{"compound": "orthorhombic PbLuCuS₃", "space_group": "Cmcm", "method": "r2SCAN", "electron density-of-states effective mass [m_0]": 1.824, "electron effective mass in the lightest direction [m_0]": 0.43, "maximum directional electron effective mass [m_0]": 0.906, "energy separation to the next conduction band at the CBM [eV]": 0.50, "density of states effective mass of holes m_dh [m_0]": 3.076, "m_h* along the lightest direction [m_0]": 1.155}
{"compound": "tetragonal CsSn₂Br₅", "space_group": "I4/mcm", "method": "r²SCAN+rVV10", "remark": "or more", "maximum directional electron effective mass [m_0]": 50}
{"compound": "RaPdPb", "space_group": "P213", "method": "r²SCAN+rVV10", "heat of formation [eV per atom]": -0.60}
{"compound": "rhombohedral CaAl₄O₇", "space_group": "R3̄", "method": "r²SCAN+rVV10", "volume [Å³ per atom]": 14.9, "expt.": "CaAl4O7 (C2/c): volume = 12.43 Å³/atom (diffraction)"}